DFT results

crystal, space group, case, method, V/N [A^3/atom], experimental value
Rb5AgO2Te, P4/mmm, -, DFT-r2SCAN, 34, -
Au5Cu, P4/mmm, -, DFT-HSE06, 17, -
BiSb3S4O4, Amm2, -, DFT-r2SCAN, 18, -
Hg3ZnTe4, Amm2, at a pressure of 2 GPa, PET-OMat-S (machine-learned potential), 33, -
SnS3, P4/mmm, -, DFT-PBEsol, 20, -
ThCr2Si2-type ScCo2Si2, -, -, SevenNet-0 (machine-learned potential), 14, -
Ni2B, I4/mcm, -2% biaxial strain parallel to (001), HSE03, 8, unstrained Ni2B (I4/mcm): volume = 8.82 Å³/atom (diffraction)
HgZn3O4, P-4m2, -, revTPSS, 13, -
BaTeSe2, P4mm, -1% biaxial strain parallel to (001), WC, 30, -
AgAuI2, C2/m, -, DFT-r2SCAN, 35, -
BaCa2O3, Immm, -, DFT-PBEsol, 16, -
EuIr3B2, P6/mmm, -, DFT-r2SCAN, 14, -
NaRhF6, R-3, -1.6% biaxial strain parallel to (0001), AM05, 15, -
rock-salt TiC, Fm-3m, +2% strain applied along the [111] axis, GFN1-xTB (tight binding), 10, unstrained TiC (Fm-3m): volume = 10.13 Å³/atom (diffraction)
AgGaSTe, Cc, -, DFT-HSE06, 26, -
Pd2AgSb, Fm-3m, -, GAM, 18, -
CuTlSe2, P-4m2, -, DFT (LDA), 24, CuTlSe2 (I-42d): volume = 24.81 Å³/atom (diffraction)
CaTlO6Cl, P312, -, DFT-PBEsol, 13, -
GaAl2As3, Immm, -, DFT-PBEsol, 18, -
Y3Ru2In, P4/mmm, -, WC, 21, -
Li2PdF3Br, Amm2, -, OFR2, 14, -
Sc2SbS, R3m, -, DFT (LDA), 20, -
In4BiSb3S12, Pm, -, DFT-r2SCAN, 25, -
RbScS2, P-3m1, -, DFT-PBEsol, 24, "RbScS2 (R-3m): volume = 23.98 Å³/atom (293 K, diffraction)"